Simulation summary

[r²SCAN] tetragonal V₂Ga₅Al (space group P4/mmm, #123): bulk modulus K = 131 GPa
[r²SCAN] Pd2AgSn6 (space group Immm): total magnetic moment per atom = 0.00 μB per atom
[HSE] Cr2V3Se6 (space group R3): theoretical minimum vertical gap between the valence and conduction bands = 1.44 eV
[r2SCAN0] elpasolite Cs₂KYF₆: theoretical minimum vertical gap between the valence and conduction bands = 10.09 eV, density ρ = 4.06 g/cm³, signed distance to the hull of all other phases (positive above) = -15 meV per atom
[r²SCAN] tetragonal Ag₅Sn₂Cl₉ (space group I4/mmm, #139): ΔE_f = -0.74 eV atom⁻¹
[r²SCAN] Pt2CuAl (space group I4/mmm): volume per atom = 13.8 Å³ per atom
[GGA-PBE] α-LiGaO₂: total magnetic moment per atom = 0.00 μB per atom
[r²SCAN] cubic MgZrF₆ (space group Pn3̄, #201): ΔE_f = -3.97 eV atom⁻¹
[r²SCAN] monoclinic EuB₂O₄ (space group C2/c, #15) (remark: the magnetic order is undecided): maximum local moment m_max = 6.76 μB, J_s = 0.96 T, energy gain of the FM state over the most stable alternative spin configuration = 0.0 meV per magnetic atom
[r2SCAN+U] monoclinic Mn₂O(AsO₄) (space group C2/c, #15): density ρ = 4.56 g/cm³, signed distance to the hull of all other phases (positive above) = 34 meV per atom
[r²SCAN] hexagonal MgAl₂P₂ (space group P6₃/mmc, #194): ΔE_f = -0.57 eV atom⁻¹
[r²SCAN] tetragonal PtZnGa (space group P4/nmm, #129): density ρ = 10.58 g/cm³, cohesive energy (E_coh) = 3.86 eV atom⁻¹, total DOS at the Fermi energy = 0.373 per eV per atom
[r²SCAN] RhIrBeAl (space group I4/mmm): total magnetic moment per atom = 0.00 μB per atom
[r2SCAN+U] monoclinic CaMn₃V₄O₁₂ (space group C2/m, #12): density ρ = 4.91 g/cm³, signed distance to the hull of all other phases (positive above) = 25 meV per atom, total DOS at the Fermi energy = 0.05 per eV per atom
[r²SCAN] KBaPt3Au (space group R3m): density ρ = 12.60 g/cm³, cohesive energy (E_coh) = 4.49 eV atom⁻¹, total DOS at the Fermi energy = 0.32 per eV per atom
[BEEF-vdW] Ca3Ga2Ge2 (space group Immm), compare: mixture: energy of formation ΔE_f at the BEEF-vdW level = -0.587 eV atom⁻¹, BEEF-vdW ensemble spread in E_form = 0.105 eV atom⁻¹, spread of ΔE = E − E(competing-phase mixture) = 18 meV per atom, share of ensemble functionals that energetically favor it over the mixture of competing phases = 48 %
[r²SCAN] tetragonal ZrSiO₄ (space group I4₁/amd, #141): G = 106.4 GPa, modulus of elasticity = 276 GPa [lab value: shear modulus 98.5 GPa (zircon, 293 K, resonant ultrasound spectroscopy), Young's modulus 195 GPa (zircon, ceramic, 298 K, monolithic, average of four samples, flexure load-deflection)]
[HSE] tetragonal Ra₂AcNbO₆ (space group I4/m, #87): ΔE_f = -2.99 eV atom⁻¹
[r²SCAN] orthorhombic MgPdAl₂ (space group Cmcm, #63): theoretical band gap = 0.00 eV
[vdW-DF-cx] tetragonal PbTiO₃ (space group P4mm, #99): theoretical band gap = 1.73 eV
[HSE] hexagonal LiSnP (space group P6₃mc, #186): theoretical band gap = 0.14 eV
[HSE] AgBiOI2 (space group P4/nmm): theoretical band gap = 1.29 eV
[r²SCAN] tetragonal Sr₄Ni₂Ti₂O₁₁ (space group P4/mmm, #123): ΔE_f = -2.74 eV atom⁻¹
[r²SCAN] BaCa2(O2)3 (space group P63/mcm): ΔE_f = -1.99 eV atom⁻¹